{"compound": "K3Cu3Ta2Se8", "space_group": "C2/c", "method": "r²SCAN+rVV10", "volume per atom [Å³ per atom]": 26.9}
{"compound": "Ga2Ru2Sr2C", "space_group": "#12", "method": "r2SCAN", "volume per atom [Å³ per atom]": 20.8}
{"compound": "Ga3Zn9La", "space_group": "#12", "method": "r2SCAN", "volume per atom [Å³ per atom]": 16.5}
{"compound": "RbH3S2", "space_group": "#2", "method": "r²SCAN+rVV10", "volume per atom [Å³ per atom]": 18.8}
{"compound": "CdSiO3", "space_group": "C2/c", "method": "r2SCAN", "volume per atom [Å³ per atom]": 12.2, "expt.": "CdSiO3 (P21/c): volume = 12.62 Å³/atom (293 K, diffraction)"}
{"compound": "Ga2Zn3Ca3", "space_group": "#63", "method": "r2SCAN", "volume per atom [Å³ per atom]": 22.1}
{"compound": "Rb6OI2Cl2", "space_group": "#12", "method": "r²SCAN+rVV10", "volume per atom [Å³ per atom]": 41.0}
{"compound": "SrAtF", "space_group": "#129", "method": "r²SCAN+rVV10", "volume per atom [Å³ per atom]": 28.1}
{"compound": "In3Cu", "space_group": "#62", "method": "r2SCAN", "volume per atom [Å³ per atom]": 21.7}
{"compound": "VTaCa2O6", "space_group": "#2", "method": "r²SCAN+U", "volume per atom [Å³ per atom]": 11.7}
{"compound": "Bi2Pt7PdAs2", "space_group": "#139", "method": "r2SCAN", "volume per atom [Å³ per atom]": 19.6}
{"compound": "PuNaCs2Br6", "space_group": "#225", "method": "r²SCAN+rVV10", "volume per atom [Å³ per atom]": 36.5}
{"compound": "Cu4YLa", "space_group": "#71", "method": "r2SCAN", "volume per atom [Å³ per atom]": 19.4}
{"compound": "NbTiMg", "space_group": "#67", "method": "r2SCAN", "volume per atom [Å³ per atom]": 18.9}
{"compound": "RuPd2Pt9", "space_group": "P4/mmm", "method": "r2SCAN", "volume per atom [Å³ per atom]": 15.1}
{"compound": "ZnPt4Sr2As3", "space_group": "#115", "method": "r2SCAN", "volume per atom [Å³ per atom]": 19.8}
{"compound": "ThPbRa2O6", "space_group": "#148", "method": "r2SCAN", "volume per atom [Å³ per atom]": 17.6}
{"compound": "Zn8LaCa3", "space_group": "#160", "method": "r2SCAN", "volume per atom [Å³ per atom]": 20.0}
{"compound": "ordered CaMg0.75Zn0.25", "space_group": "#123", "method": "r2SCAN", "volume per atom [Å³ per atom]": 29.5}
{"compound": "Pd5ZrSb", "space_group": "#123", "method": "r2SCAN", "volume per atom [Å³ per atom]": 17.5}
{"compound": "AuGe2Te4", "space_group": "P-42m", "method": "r²SCAN+rVV10", "volume per atom [Å³ per atom]": 31.1}
{"compound": "MnZnSrF6", "space_group": "#149", "method": "r²SCAN+U", "volume per atom [Å³ per atom]": 14.7}
{"compound": "AuPClF3", "space_group": "Pnma", "method": "r²SCAN+rVV10", "volume per atom [Å³ per atom]": 17.9, "expt.": "volume = 19.26 Å³/atom (diffraction)"}
{"compound": "Ir6LaGe3Si", "space_group": "#187", "method": "r2SCAN", "volume per atom [Å³ per atom]": 15.7}